Calculated properties

hexagonal AgCl (silver chloride) (P6₃/mmc) was studied in DFT (PBE), where its volume equals 27 A^3/atom. When AgCl (Fm-3m) is measured, the volume is 21.33 Å³/atom (diffraction).